HSE12s gives tetragonal Hf3TiPd2 (#99) (-2.4% biaxial strain in the (001) plane, other dimensions held) a calculated band-gap energy of 0.00 eV.

DFT-HSE06 predicts that monoclinic CuBi3O6 (#10) has a volume of 14.6 Å^3/atom.

r2SCAN+SOC predicts that MgCdZn2S4 (Cm) (+2.4% biaxial strain in the (001) plane) has an E_strain of 6.653 meV atom⁻¹ and a direction-averaged in-plane stress σip (positive for tension) of 2.026 GPa.

DFT-PBEsol gives orthorhombic LaLuO3 (#62) (+1% uniaxial strain along [100]) a volume of 14.4 Å^3/atom.

DFT-PBEsol predicts that CsAsF4 (C2) has a volume of 21.3 Å^3/atom. When CsAsF4 (P21) is measured, the volume is 21.10 Å³/atom (diffraction).

SOGGA gives cubic Li3TaS4 (#215) a volume of 27.0 Å^3/atom.

DFT-PBEsol gives orthorhombic LaGeNO2 (#74) a volume of 11.5 Å^3/atom.

DFT-r2SCAN gives triclinic CaMg3As2N6 (#1) a direction-averaged optical dielectric constant of 4.513 and a n∞ (orientational average) of 2.124.

mBEEF gives cubic CdAu2Sn (#225) an average DOS within approximately ±0.2 eV of the Fermi level of 0.349 states/eV per atom and an average electron speed at the Fermi level of 11.62 10⁵ m/s.

DFT-PBEsol gives tetragonal SrCuAgTe2 (#119) a volume of 25.0 Å^3/atom.

r2SCAN+rVV10 predicts that trigonal Mg3Mn2HgTe6 (#156) (remark: not the ground state) has a volume of 33.0 Å^3/atom.

DFT-r2SCAN predicts that HfNbTi2N2 (Pm) has an electron-phonon coupling constant λ of 0.459 and an electron mean free path at 300 K of 3.900 nm.

DFT (LDA) gives rhombohedral Zr3TaC2N2 (#166) an average DOS within approximately ±0.2 eV of the Fermi level of 0.308 states/eV per atom.

PET-OMat-S (machine-learned potential) predicts that cubic perovskite CaFeO3 (Pm-3m) has a volume of 11.2 Å^3/atom.

DFT-PBEsol predicts that Cd3HgSe2STe (Cm) has a volume of 28.8 Å^3/atom.

PET-OMat-S (machine-learned potential) gives monoclinic Cu2HfTe3 (#11) a volume of 25.5 Å^3/atom. In the lab, Cu2HfTe3 (C2/m) shows a volume of 24.42 Å³/atom (diffraction).

DFT-PBEsol gives rhombohedral KGdTe2 (#166) (+0.8% uniaxial strain along [0001]) (remark: without LO-TO splitting) a highest optical phonon frequency at Γ of 146 cm⁻¹.

DFT-r2SCAN predicts that rhombohedral Zn3Si5 (#166) has a volume of 15.9 Å^3/atom.

DFT (LDA) predicts that orthorhombic InSbSe3 (#36) (-3% uniaxial strain along [100]) has a volume of 25.4 Å^3/atom.

DFT-r2SCAN predicts that beta-TeO3 (+1.5% uniaxial strain along [0001]) has a calculated band-gap energy of 1.83 eV. When unstrained TeO3 (VF3-type rhombohedral (phase I, beta-TeO3), R-3c) is measured, the band gap is 3.25 eV (powder).

DFT-PBEsol predicts that monoclinic Sc4PTe4 (#12) has a lowest Γ-point phonon frequency excluding acoustic modes (imaginary reported as negative) of 67.40 cm⁻¹.

mBJ predicts that orthorhombic SnGeSi4 (#44) (at 2 GPa) has a calculated band-gap energy of 0.87 eV.

PET-OMat-S (machine-learned potential) predicts that trigonal CV2 (#164) (+3% uniaxial strain along [0001], other dimensions held) has a lowest Γ-point phonon frequency excluding acoustic modes (imaginary reported as negative) of 218.6 cm⁻¹.

MS0 predicts that rhombohedral In2Al2N3As (#160) has a ΔEf of -0.47 eV per atom.